cesium germanium triiodide (CsGeI3) in R3m, no. 160 was studied in r2SCAN+rVV10, where its V/N equals 42.0 Å³ per atom. Measurements on it find a volume of 42.79 Å³/atom (293 K, diffraction).
YbFe2O4 in R-3m, no. 166 was studied in revPBE, where its spin magnetic moment μS on the ytterbium atom equals 0.47 μB, its spin magnetic moment μS on the iron atom equals 3.38 μB and its spin magnetic moment μS on the oxygen atom equals 0.17 μB.
CsAg5Te3 in P42/mnm, no. 136 was studied in HSE06+D3, where its formation enthalpy equals -0.37 eV atom⁻¹.
chalcopyrite lithium gallium telluride was studied in SCAN, where its V/N equals 29.9 Å³ per atom.
Within LAK, RbInS2 in C2/c, no. 15 is found to have a formation enthalpy of -1.25 eV atom⁻¹.
AuBe5-type ZrNi5 in F-43m was studied in PBE+D3, where its spin magnetic moment μS on the zirconium atom equals 0.01 μB and its spin magnetic moment μS on the nickel atom equals 0.24 μB.
thulium nickel borocarbide (TmNi2B2C) in I4/mmm, no. 139 was studied in optB86b-vdW (remark: 4f moments left out), where its net magnetic moment μ equals 0.00 Bohr magnetons per atom.
Cs2ZnGe3S8 in P21/c, no. 14 was studied in MS2 (remark: it relaxed far from the starting structure), where its V/N equals 29.2 Å³ per atom. Experimentally, it has a volume of 27.55 Å³/atom (293 K, diffraction).
CsCuZrS3 in Cmcm, no. 63 was studied in revTPSS, where its computed smallest direct band-gap energy Eg,dir equals 0.64 eV. In experiments on it, the band gap is 1.42 eV (diffuse reflectance).
tetragonal terbium orthophosphate was studied in revPBE, under hydrostatic pressure, where its incompressibility equals 115 GPa.
MnNi in P4/mmm, no. 123 was studied in r2SCAN meta-GGA, where its formation enthalpy equals -0.29 eV atom⁻¹.
wurtzite-stannite Cu2CdGeS4 in Pmn21 (on the r2SCAN structure) was studied in HLE17, where its computed smallest direct band-gap energy Eg,dir equals 1.05 eV. When it is measured, the band gap is 2.04 eV (powder, external quantum efficiency edge).